Simulation summary

Q: What does vdW-DF2 give for orthorhombic In3GaN2As2 [Amm2, no. 38]?
A: The volume is 22.7 Å³ per atom.

Task: estimate the HSEsol result for rhombohedral NaBiSeTe [R3m, no. 160].
Answer: volume 28.9 Å³ per atom

Task: estimate the TM result for rhombohedral Ta2GaC [R3m, no. 160].
Answer: volume 14.0 Å³ per atom

Task: estimate the r2SCAN result for FeRu3Ga12 [Amm2] (+3.6% biaxial strain in the (001) plane).
Answer: volume 17.9 Å³ per atom

Task: estimate the r2SCAN+SOC result for tetragonal TiMo2Ru [I4/mmm, no. 139].
Answer: volume 15.1 Å³ per atom

Task: estimate the PET-OMat-S+D3(BJ) (machine-learned potential) result for orthorhombic BeZnSeTe [Pmm2, no. 25] (+0.5% uniaxial strain along [001]).
Answer: volume 22.2 Å³ per atom

Task: estimate the PBEsol result for tetragonal AgCu [P4/nmm, no. 129].
Answer: volume 14.0 Å³ per atom

Q: What does PET-OMat-S (machine-learned potential) give for rhombohedral TaW2N3 [R32, no. 155]?
A: The volume is 10.6 Å³ per atom.

Task: estimate the HSE06 result for trigonal Cd4Mg2Se5Te [P3m1, no. 156] (at 0.5 GPa).
Answer: volume 28.9 Å³ per atom

Task: estimate the HSE06 result for tetragonal Sc2MnAgC [P4/mmm, no. 123] (+1% uniaxial strain along [001]).
Answer: volume 16.8 Å³ per atom

Q: What does r2SCAN give for SrO2 [P42/mnm]?
A: The volume is 15.3 Å³ per atom.
In the lab, SrO2 (I4/mmm) shows a volume of 13.76 Å³/atom (diffraction).

Q: What does PBEsol give for hexagonal ZrPdGa [P-6m2, no. 187]?
A: The volume is 16.7 Å³ per atom.

Task: estimate the PET-OMAD-S (machine-learned potential) result for trigonal GaAl3B2As6 [P3m1, no. 156].
Answer: volume 19.7 Å³ per atom

Task: estimate the LDA result for orthorhombic TaGa [Cmmm, no. 65].
Answer: volume 15.7 Å³ per atom

Task: estimate the PBEsol result for tetragonal Sc2Pt2Ni2ZnIn [P-4m2, no. 115].
Answer: volume 15.3 Å³ per atom

Task: estimate the PBEsol result for ZnSe [I4/m].
Answer: volume 26.6 Å³ per atom
Experiment gives ZnSe (F-43m) a volume of 22.76 Å³/atom (diffraction).